rhombohedral AgCuF$_{6}$ (space group R$\bar{3}$, no. 148)
functional: DFT-PBEsol
volume: 13.4 Å3/atom

orthorhombic La$_{2}$PdCu (space group Amm2, no. 38)
functional: MACE-MPA-0 (machine-learned potential)
volume: 25.7 Å3/atom

tetragonal ordered GeAs$_{0.25}$P$_{0.75}$ (space group I4mm, no. 107), at 3 GPa
functional: DFT-PBEsol
volume: 17.5 Å3/atom

K3NaMo2O8 (space group P-3m1)
functional: DFT-PBEsol
volume: 17.0 Å3/atom
experiment: K3NaMo2O8 (C2/c): volume = 17.14 Å³/atom (290 K, diffraction)

Li4OBr2 (space group I4/mmm), +2.25% uniaxial strain along [110]
functional: DFT-PBEsol
volume: 14.8 Å3/atom

MgH4O2Br2 (space group C2/m)
functional: SevenNet-0 (machine-learned potential)
volume: 16.3 Å3/atom

orthorhombic YTeBr (space group Pmmn, no. 59), +2% biaxial strain in the (001) plane
functional: r2SCAN+rVV10
volume: 35.9 Å3/atom

tetragonal Au$_{2}$In$_{2}$BiSb (space group P$\bar{4}$m2, no. 115), +3% biaxial strain in the (001) plane
functional: SCAN+rVV10
volume: 25.4 Å3/atom

monoclinic NaAuBaTeSe (space group P2, no. 3), -1.6% uniaxial strain along [010]
functional: DFT-PBEsol
volume: 31.6 Å3/atom

Hf2Pt2S2Te5Se (space group Cm)
functional: DFT (r2SCAN)
volume: 26.6 Å3/atom

Ta4Cu3AgAl4 (space group P2/m)
functional: HSEsol
volume: 14.6 Å3/atom

rhombohedral Y$_{2}$ZnGeO$_{6}$ (space group R$\bar{3}$, no. 148)
functional: MS1
volume: 11.3 Å3/atom